Simulation summary

HgP2 (space group P-3m1); r2SCAN+D4; total magnetic moment per atom 0.0 Bohr magnetons per atom
Ag2CdSiS4 (space group I-42m); r2SCAN+rVV10; calculated energy gap 1.4 eV; vs expt.: Ag2CdSiS4 (Pmn21): band gap = 2.56 eV (powder, diffuse reflectance)
MoNiB2 (space group Pnma); r2SCAN meta-GGA; E_form -0.4 eV/atom
C49 TiSi2 (space group Cmcm), (150)-oriented surface; r2SCAN meta-GGA; workfunction 4.5 eV; vs expt.: TiSi2 (Fddd): work function = 3.95 eV